DFT results

Compound, Symmetry, Case, Method, Result, experimental value
HfPbBa2O6, R-3, -, HSE06, total magnetic moment per atom 0.00 μ_B/atom, -
VCaN2, P2_1/m, -, r2SCAN, total magnetic moment per atom 0.00 μ_B/atom, -
TlAuI2, I4/mcm, -, r²SCAN+rVV10, G 7 GPa; elastic modulus (E) 18 GPa, -
NbSiO4, I4_1/amd, -, r2SCAN, ρ 4.80 g/cc; energy above the lowest-energy combination of other phases 100 meV/atom; atomisation energy per atom 6.55 eV per atom, -
CoMoO6H6, P2_1, -, r²SCAN+U+rVV10, cell volume per atom 7.9 A^3/atom, -
CrLi3Cs2Te4, Ibam, -, r2SCAN, site magnetic moment (max.) 3.36 Bohr magnetons; μ_0M_s 0.11 T; unsigned degree of spin polarisation at E_F 97 %; E(lowest non-FM order) − E(FM) 6 meV per magnetic atom, -
K5Nd2Te3, R-3m, -, r2SCAN, cell volume per atom 50.9 A^3/atom, -
V2CsO5, Pna2_1, -, r²SCAN+U, enthalpy of formation -2.45 eV per atom, -
matlockite-type BiOI, -, -, r²SCAN+D3, cell volume per atom 24.6 A^3/atom, volume = 24.16 Å³/atom (diffraction)
MoBaO3, P4/mbm, -, r²SCAN+U, ρ 6.85 g/cc; energy above the lowest-energy combination of other phases 7 meV/atom, "MoBaO3 (perovskite type, Pm-3m): density = 7.079 g/cm³ (X-ray cell volume)"
FeCu2Li3O6, C2/m, start: HSE06, G0W0 from HSE06, "G₀W₀(HSE06) fundamental gap 2.37 eV; smallest direct QP gap between same-spin bands from one-shot GW on HSE06 2.80 eV; splitting between majority- and minority-spin conduction band edges in HSE06-based G0W0 4.26 eV; VBM spin splitting (G0W0, HSE06 starting point) 0.40 eV", -
Rh6Ti2B, Fm-3m, -, r2SCAN, ρ 10.00 g/cc; energy above the lowest-energy combination of other phases -62 meV/atom; atomisation energy per atom 6.09 eV per atom; electronic density of states at the Fermi level N(E_F) 0.56 per eV per atom, -